DFT results

At the DFT (r2SCAN) level, the (110) face of SrHf5 (space group P2/m) (8.3 Å thick) shows a work function Φ of 3.0 eV.
According to DFT (r2SCAN), the (001) face of Ru2GaBi (space group P2_1) (10.1 Å thick) has a work function Φ of 4.3 eV.
According to DFT (PBE), a (001) film of TiSi2 (about 7 Å thick) has a work function Φ of 4.4 eV.
According to DFT (r2SCAN), the (110) face of face-centered cubic Al (8.5 Å thick) has a work function Φ of 4.0 eV. When it is measured, the work function is 4.06 eV (fcc, (110) face).
At the DFT (LDA) level, the (010) face of ordered Zr0.5Ti0.5Si (space group Pmc2_1) (5.1 Å thick) shows a work function Φ of 3.9 eV.
At the DFT (LDA) level, the (110) face of ordered Zr0.5Ti0.5Si2 (space group F222) (4.3 Å thick) (remark: doubtful) shows a work function Φ of 3.9 eV.
At the DFT (PBEsol) level, the (100) surface of Ba2PdO3 (space group Immm) (9.7 Å film) shows a work function Φ of 2.6 eV.
At the DFT (PBE) level, the (110) face of ScHfCu2 (space group P4/mmm) (4.5 Å thick) shows a work function Φ of 3.6 eV.